Lattice constant a, by material and method

### L12 Ti3Au
| source | value | notes |
|---|---|---|
| DFT (PBEsol) | 4.017 Å | calculated |
| r2SCAN meta-GGA | 4.054 Å | calculated |
| lab | 4.096 Å | L1_2 |

### Sb2O3 (Fd-3m)
| source | value | notes |
|---|---|---|
| PBE0 | 11.47 Å | calculated |
| HSE06 hybrid DFT | 11.49 Å | calculated |
| DFT (PBE) | 11.57 Å | calculated |
| DFT-LDA | 10.84 Å | calculated |
| r2SCAN+D4 | 11.15 Å | calculated |
| r2SCAN meta-GGA | 11.3 Å | calculated |
| DFT (PBEsol) | 11.06 Å | calculated |
| r2SCAN+D3 | 11.12 Å | calculated |
| lab | 11.152 Å | senarmontite, cubic, 299 K |
| lab | 11.16 Å | D6_1 (cubic), diffraction |
| lab | 11.162 Å | cubic |
| lab | 11.14 Å | senarmontite |

### cubic Mn2O3
| source | value | notes |
|---|---|---|
| r2SCAN meta-GGA | 9.409 Å | calculated |
| DFT (PBEsol) | 9.382 Å | calculated |
| lab | 9.408 Å | Mn2O3 type, cI80 |
| lab | 9.429 Å | cubic |
| lab | 9.43 Å | D5_3 type |
| lab | 9.44 Å | D5_3 (bixbyite type), diffraction |

### body-centered cubic Ra
| source | value | notes |
|---|---|---|
| r2SCAN meta-GGA | 5.262 Å | calculated |
| lab | 5.148 Å | cI2, 298 K |

### CaPtF6 (R-3)
| source | value | notes |
|---|---|---|
| r2SCAN meta-GGA | 5.223 Å | calculated |
| lab | 5.25 Å | LiSbF6 type, powder |
| lab | 5.24 Å | diffraction |

### RbCuC2 (P42/mmc)
| source | value | notes |
|---|---|---|
| r2SCAN meta-GGA | 4.893 Å | calculated |
| HSE06 hybrid DFT | 4.942 Å | calculated |
| lab | 4.918 Å | X-ray powder diffraction |

### pyrochlore Cd2Ta2O7
| source | value | notes |
|---|---|---|
| DFT (PBE) | 10.52 Å | calculated |
| HSE06 hybrid DFT | 10.41 Å | calculated |
| r2SCAN meta-GGA | 10.39 Å | calculated |
| DFT (PBEsol) | 10.39 Å | calculated |
| lab | 10.376 Å | cubic, romeite type |
| lab | 10.38 Å | diffraction |

### Sc2Co3Si (P63/mmc)
| source | value | notes |
|---|---|---|
| DFT (PBEsol) | 4.951 Å | calculated |
| DFT (PBE) | 5.018 Å | calculated |
| r2SCAN meta-GGA | 4.983 Å | calculated |
| lab | 4.945 Å | diffraction |

### GdScSi (I4/mmm)
| source | value | notes |
|---|---|---|
| DFT (PBEsol) | 4.167 Å | calculated |
| lab | 4.234 Å | powder X-ray diffraction |

### A15 Ta3Sn
| source | value | notes |
|---|---|---|
| DFT (PBE) | 5.321 Å | calculated |
| r2SCAN meta-GGA | 5.295 Å | calculated |
| DFT-LDA | 5.228 Å | calculated |
| DFT (PBEsol) | 5.263 Å | calculated |
| lab | 5.278 Å | beta-W type, polycrystal, X-ray diffraction |
| lab | 5.276 Å | A15 |
| lab | 5.277 Å | A15, low state of order |

### HgGa2Te4 (I-42m)
| source | value | notes |
|---|---|---|
| r2SCAN meta-GGA | 5.992 Å | calculated |
| lab | 6.025 Å | β |

### MgTi2O4 (Fd-3m)
| source | value | notes |
|---|---|---|
| r2SCAN meta-GGA | 8.462 Å | calculated |
| DFT (PBEsol) | 8.428 Å | calculated |
| lab | 8.474 Å | spinel, normal spinel |
| lab | 8.496 Å | cubic spinel, 275 K, neutron powder diffraction |